Computed values

formula	symmetry	system	functional	volume per atom [Å³/atom]	expt.
AgAl	R-3m	-	PBE	17.0	-
SnZrBa2O6	Fm-3m	-1.5% uniaxial strain along [111]	PET-OMAD-S (machine-learned potential)	14.2	-
ordered Sn0.25Si0.75	P-3m1	-0.5% biaxial strain in the (10-10) plane	PBEsol	23.1	-
SnGeSi4O12	C2	at 4 GPa	PET-OMat-S+D3(BJ) (machine-learned potential)	12.3	-
vacancy-ordered double perovskite ZrCs2Cl6	-	-	PET-OMAD-S+D3(BJ) (machine-learned potential)	28.2	volume 31.50 Å³/atom (diffraction)
AlGaInN3	Cm	-2.4% biaxial strain in the (010) plane	PBE	12.3	-
hcp Rh	P63/mmc	-1% uniaxial strain along [0001]	r²SCAN	13.8	unstrained Rh (Fm-3m): volume 13.75 Å³/atom (diffraction)
SnSSe	P-3m1	-	r2SCAN+rVV10	24.6	-
Sn4Pd3Au	C2/m	-	PBEsol	20.3	-
alpha-LiFeO2-type InLiO2	-	-	SCAN	10.8	-
cubic perovskite HfSrO3	-	-	LDA	13.4	-
hexagonal InNi2	P63/mmc	-	revTPSS	13.4	volume 13.56 Å³/atom (diffraction)
monoclinic LaTaO4	P21/c	+0.75% uniaxial strain along [100]	PBEsol	13.5	unstrained LaTaO4 (P21/c): volume 13.58 Å³/atom (diffraction)
fcc Ni	-	-0.75% biaxial strain in the (111) plane	PBEsol	10.3	unstrained Ni (Fm-3m): volume 10.94 Å³/atom (293 K, diffraction)
LaAg2In	Fm-3m	+3% biaxial strain in the (110) plane	PET-MAD-S 1.6 (machine-learned potential)	23.8	unstrained LaAg2In (Fm-3m): volume 22.90 Å³/atom (diffraction)
TlFe3Te3	P63/m	-1% uniaxial strain along [0001]	PET-OMat-S (machine-learned potential)	24.0	unstrained TlFe3Te3 (P63/m): volume 22.84 Å³/atom (diffraction)
Pb2SeTe	R-3m	-	PET-MAD-S 1.6 (machine-learned potential)	32.4	-
ordered In0.5Sc0.5N	P3m1	-	rev-vdW-DF2	15.2	-
ordered GaP0.2As0.8	I-4	-	WC	22.5	-
ordered Si0.125Ge0.875	P3m1	-	SCAN	22.5	-
SiO2	P6322	-	Tersoff (force field)	16.5	SiO2 (P3221): volume 12.56 Å³/atom (diffraction)
21R-SiC	-	-	GFN1-xTB (tight binding)	11.3	SiC (P3m1): volume 10.34 Å³/atom (diffraction)
ordered MoS1.5Se0.5	P3m1	-	LDA	17.7	-
Ni2PtGeSi2	Pmm2	at 16 GPa	r²SCAN	12.1	-
CoNiB2	Pmn21	-	PET-OMat-S (machine-learned potential)	7.9	-
Ti3Zr2HfN6	C2/m	-1% biaxial strain in the (001) plane	PBEsol	10.5	-
Td-WTe2	-	-1.2% biaxial strain in the (001) plane	r2SCAN+D3(BJ)	25.7	-
CdZnS2	Pmc21	-	PET-MAD-S 1.6 (machine-learned potential)	22.3	-
Mo3ZnN	Pm-3m	-	PBE	13.8	-
rock-salt PbTe	Fm-3m	-	PBEsol	33.4	volume 33.36 Å³/atom (120 K, diffraction)
RuNbPb2O6	P4/mmm	-	PBE	13.2	-
β-Ge3N4	P63/m	+1.6% uniaxial strain along [0001]	PET-OMat-S+D3(BJ) (machine-learned potential)	12.6	-